Calculated properties

| Compound | Space group | Functional | Remark | Result | measured |
|---|---|---|---|---|---|
| Zn2PI | Pna21 | HSE06 | - | computed minimum vertical gap between the valence and conduction bands 2.90 eV | - |
| InAsSe | Pbam | HSE06 | - | computed minimum vertical gap between the valence and conduction bands 1.39 eV; computed band gap in the presence of spin-orbit coupling 1.23 eV | - |
| Ni<sub>3</sub>Li<sub>2</sub>F<sub>8</sub> | C2/m | HSE06 | - | computed minimum vertical gap between the valence and conduction bands 6.09 eV | - |
| Ag<sub>2</sub>P<sub>3</sub> | C2/m | HSE06 | - | computed minimum vertical gap between the valence and conduction bands 1.56 eV | - |
| WNa<sub>3</sub>N<sub>3</sub> | Cc | HSE06 | - | computed minimum vertical gap between the valence and conduction bands 2.85 eV | - |
| InCuSiTe<sub>4</sub> | I-4 | HSE06 | - | computed minimum vertical gap between the valence and conduction bands 1.90 eV | - |
| PbCs<sub>2</sub>O<sub>3</sub> | Cmcm | HSE06 | - | computed minimum vertical gap between the valence and conduction bands 2.90 eV | - |
| SmLiS<sub>2</sub> | R-3m | HSE06 | 4f levels left out | computed minimum vertical gap between the valence and conduction bands 3.66 eV | - |
| TiZnCsOF<sub>5</sub> | Imma | HSE06 | - | computed minimum vertical gap between the valence and conduction bands 4.96 eV | - |
| Zn<sub>3</sub>MgO<sub>4</sub> | Cm | HSE06 | - | computed minimum vertical gap between the valence and conduction bands 3.08 eV | Mg0.25Zn0.75O (alloy, wurtzite, P63mc): band gap 3.8 eV (film, 300 K, optical absorption) |
| Au3PSe2S2 | Pmn21 | HSE06 | - | computed minimum vertical gap between the valence and conduction bands 1.70 eV | - |
| CdBr2 | P63mc | HSE06+D3 | - | computed minimum vertical gap between the valence and conduction bands 4.09 eV; computed band gap in the presence of spin-orbit coupling 3.92 eV; D<sub>calc</sub> 5.38 g/cm3 | CdBr2 (R-3m): band gap 4.5 eV, optical gap 4.96 eV (lowest exciton absorption band), density 5.19 g/cm³ (298 K) |
| ZrGe<sub>2</sub>O<sub>6</sub> | P4<sub>2</sub>/mnm | HSE06 | - | computed minimum vertical gap between the valence and conduction bands 4.45 eV | - |
| AlNaTe<sub>2</sub> | I4/mcm | HSE06 | - | computed minimum vertical gap between the valence and conduction bands 2.07 eV; D<sub>calc</sub> 4.34 g/cm3; decomposition energy (negative if stable) 14 meV/atom | - |
| BeZnO<sub>2</sub> | Pna2<sub>1</sub> | HSE06 | - | computed minimum vertical gap between the valence and conduction bands 4.79 eV | - |
| NaNbO<sub>3</sub> (sodium niobium oxide) | R-3c | B3LYP | - | computed minimum vertical gap between the valence and conduction bands 3.73 eV; computed band gap in the presence of spin-orbit coupling 3.67 eV; D<sub>calc</sub> 4.53 g/cm3; decomposition energy (negative if stable) 20 meV/atom | NaNbO3 (Pbcm): smallest direct gap 4.45 eV (295 K, spectroscopic ellipsometry), band gap 3.4 eV (photoconductivity); NaNbO3 (orthorhombic, Pbcm): density 4.55 g/cm³ |